First-principles data

MgScGa [#194], V_Ga[0] center, 36-site supercell | DFT (r2SCAN) | average DOS within approximately ±0.4 eV of the Fermi level 0.387 states/eV per atom
WAl3 [#25], V_W[0] center, 32-site supercell | DFT (PBEsol) | average DOS within approximately ±0.4 eV of the Fermi level 0.301 states/eV per atom
MgV2O4 [#141] | OFR2 (remark: not the ground state) | average DOS within approximately ±0.4 eV of the Fermi level 0.540 states/eV per atom | spin polarisation near the Fermi level 92.53 % | maximum local spin moment 1.811 μ_B [lab value: ordered moment 0.7 μB (for V, neutron diffraction)]
CaNiSi3 [#107], V_Ni[0] center, 25-site supercell | DFT (r2SCAN) | average DOS within approximately ±0.4 eV of the Fermi level 0.286 states/eV per atom
Nb2WMo4 [#160], Cr_Mo center (next to 4 Mo and 4 Nb), 1/16 substitution | hybrid DFT (HSE06) | average DOS within approximately ±0.4 eV of the Fermi level 0.404 states/eV per atom
Sc5Pt4Zn [#123], Pd_Pt center (next to 5 Pt, 8 Sc and 1 Zn), 1/16 substitution | DFT (PBEsol) | average DOS within approximately ±0.4 eV of the Fermi level 0.641 states/eV per atom
CaCo2SiP [#107], Fe_Co center, 1/10 substitution | DFT (PBEsol) | average DOS within approximately ±0.4 eV of the Fermi level 0.587 states/eV per atom
Nb2Ru [#139], N_i[0] center, 27-site supercell | WC | average DOS within approximately ±0.4 eV of the Fermi level 0.846 states/eV per atom
MgRh2NiC [#123], Ag_Rh center, 1/12 substitution | DFT-LDA | average DOS within approximately ±0.4 eV of the Fermi level 0.423 states/eV per atom
MgPdAuZn5 [#12] | r2SCAN+SOC | average DOS within approximately ±0.4 eV of the Fermi level 0.292 states/eV per atom
Nb11W [#71], V_Nb[0] center (site 5 of 5), 36-site supercell | DFT (r2SCAN) | average DOS within approximately ±0.4 eV of the Fermi level 1.220 states/eV per atom
Ca5SbP2 [#69], Se_P center, 1/8 substitution | HSEsol | average DOS within approximately ±0.4 eV of the Fermi level 0.248 states/eV per atom
V2Mo2Al3 [R-3m] | rSCAN | average DOS within approximately ±0.4 eV of the Fermi level 0.591 states/eV per atom
Sc5BiTe4 [#12], S_Te center (site 1 of 2), 1/12 substitution | DFT (r2SCAN) | average DOS within approximately ±0.4 eV of the Fermi level 0.575 states/eV per atom
MgZr3N [#47], V_N[0] center, 30-site supercell | hybrid DFT (HSE06) | average DOS within approximately ±0.4 eV of the Fermi level 0.505 states/eV per atom
MoAlGe [#42] | WC | average DOS within approximately ±0.4 eV of the Fermi level 0.615 states/eV per atom
Mo7Ag [#12], Au_Ag center, 1/4 substitution | hybrid DFT (HSE06) | average DOS within approximately ±0.4 eV of the Fermi level 0.500 states/eV per atom
1T-tantalum disulfide | r2SCAN+D3(BJ) | average DOS within approximately ±0.4 eV of the Fermi level 0.455 states/eV per atom
Si7C4Ge3 [#1] | vdW-DF-cx | average DOS within approximately ±0.4 eV of the Fermi level 0.100 states/eV per atom
C15 TaV2 [Fd-3m], Bi substituting for Ta, 25% Bi | DFT (r2SCAN) | average DOS within approximately ±0.4 eV of the Fermi level 1.012 states/eV per atom
Sn2Si4C3Ge3 [#1] | vdW-DF2 | average DOS within approximately ±0.4 eV of the Fermi level 0.195 states/eV per atom
Y5Ru2Au [Fmmm], neutral Ar interstitial, 32-atom cell | DFT (r2SCAN) | average DOS within approximately ±0.4 eV of the Fermi level 0.716 states/eV per atom
LiBa5Nb4O15 [R-3m], neutral Ba vacancy (site 1 of 3), 25-atom cell | hybrid DFT (HSE06) | average DOS within approximately ±0.4 eV of the Fermi level 0.359 states/eV per atom
Ta4Nb2VC7 [#160], Si_C center (site 6 of 7), 4.76% Si-doped | GAM | average DOS within approximately ±0.4 eV of the Fermi level 0.385 states/eV per atom
Sr2AgCu3P4 [P-4m2], neutral Ag-on-P antisite (site 1 of 3), 30-atom cell | DFT (r2SCAN) | average DOS within approximately ±0.4 eV of the Fermi level 0.303 states/eV per atom
Au2CuIn2Sn [#160], Cu_Au[0] center (next to 1 Cu, 4 In and 3 Sn), 24-site supercell | hybrid DFT (HSE06) | average DOS within approximately ±0.4 eV of the Fermi level 0.302 states/eV per atom
HfRu2FeC [#10], Zr_Hf center, 1/6 substitution | DFT-LDA | average DOS within approximately ±0.4 eV of the Fermi level 0.565 states/eV per atom
niobium monosulfide [#164], Bi_Nb center, 1/18 substitution | r2SCAN+SOC | average DOS within approximately ±0.4 eV of the Fermi level 0.583 states/eV per atom
La2CuZn4Al3 [P-4m2], neutral La-on-Zn antisite (site 3 of 3), 30-atom cell | r2SCAN+SOC | average DOS within approximately ±0.4 eV of the Fermi level 0.425 states/eV per atom
Ti3C2O [C2/m], Sn substituting for Ti (site 1 of 2), 1 in 18 | r2SCAN+SOC | average DOS within approximately ±0.4 eV of the Fermi level 0.332 states/eV per atom
La8GeP3Te4 [#166], S_Te center (site 1 of 2), 1/8 substitution | r2SCAN-L | average DOS within approximately ±0.4 eV of the Fermi level 0.384 states/eV per atom
Ta2Rh3 [Fdd2], neutral O interstitial, 30-atom cell | DFT (PBEsol) | average DOS within approximately ±0.4 eV of the Fermi level 0.633 states/eV per atom